Calculated properties

HgHfO3 (R-3c, rhombohedral) (compare: mixture) was studied in DFT-PBE, where its volume per atom (PBE) equals 13.42 Å3/atom and its ΔEf (PBE) equals -2.115 eV/atom.
Li2BaCl4 (I-42m) (compare: mixture) was studied in DFT-PBE, where its volume per atom (PBE) equals 26.05 Å3/atom and its ΔEf (PBE) equals -2.050 eV/atom.
spinel sodium tungstate (compare: elements) was studied in DFT-PBE, where its volume per atom (PBE) equals 14.09 Å3/atom and its ΔEf (PBE) equals -2.171 eV/atom. Measurements on it find a volume of 13.59 Å³/atom (298 K, diffraction) and a formation enthalpy of -1543.9 kJ/mol.
MgNi2Sn (Fm-3m, cubic) (compare: unasked) was studied in DFT-PBE, where its volume per atom (PBE) equals 14.76 Å3/atom and its ΔEf (PBE) equals -0.267 eV/atom. As measured, it has a volume of 14.17 Å³/atom (diffraction).